Calculated properties

Task: estimate the PBEsol+SOC result for RhMn2B2 (#65).
Answer: magnetic moment per atom 1.1 μB per atom

Task: estimate the N12-SX result for MnSnF6 (P-1) (remark: not the ground state).
Answer: magnetic moment per atom 0.6 μB per atom

Q: What does LDA give for Cu3BaO4 (#65) (uniaxial [001] strain of +3%)?
A: The magnetic moment per atom is 0.0 μB per atom.

Task: estimate the rVV10 result for PdMnO4 (#2).
Answer: magnetic moment per atom 0.0 μB per atom

Task: estimate the r2SCAN result for CdMnSr2O2Se2 (#8).
Answer: magnetic moment per atom 0.0 μB per atom

Q: What does PBEsol+SOC give for CoNiCuIn (Pmmm)?
A: The magnetic moment per atom is 0.3 μB per atom.

Task: estimate the optB88-vdW result for FeSr2O2F2 (#139) (uniaxial [110] strain of -2.4%).
Answer: magnetic moment per atom 0.5 μB per atom

Q: What does r2SCAN+rVV10 give for triiron nitride (#182)?
A: The magnetic moment per atom is 1.8 μB per atom.
Experimentally, Fe3N (P6322) has a saturation moment per atom of 1.5 μB (spontaneous magnetisation).

Q: What does LDA give for CrK2H5 (#123) (remark: not the ground state)?
A: The magnetic moment per atom is 0.4 μB per atom.

Q: What does PBEsol give for AlB2-type manganese diboride (#191) (+1.5% strain along the [1-100] axis, no transverse cell relaxation)?
A: The magnetic moment per atom is 0.0 μB per atom.
Experiment gives unstrained MnB2 (P6/mmm) a saturation moment per atom of 0.19 μB (per Mn atom, corrected for Mn3B4 impurity).

Task: estimate the HSE06 result for Al3MnTiZrHf (#156) (remark: doubtful).
Answer: magnetic moment per atom 0.3 μB per atom

Q: What does HSE06+D3(BJ) give for ZnVBr4 (#12) (at the lattice parameters of VCdBr4)?
A: The magnetic moment per atom is 0.5 μB per atom.

Task: estimate the PBEsol result for PbCrS2 (#166).
Answer: magnetic moment per atom 0.7 μB per atom

Q: What does r2SCAN give for MnGaGe (P4/nmm)?
A: The magnetic moment per atom is 1.0 μB per atom.
Measurements on it find a saturation moment per atom of 0.553 μB (Cu2Sb type).

Q: What does HISS give for Fe9Ge (C2/m) (at 10 GPa)?
A: The magnetic moment per atom is 2.4 μB per atom.

Q: What does PBEsol give for CrPd4Au (Pmmm)?
A: The magnetic moment per atom is 0.4 μB per atom.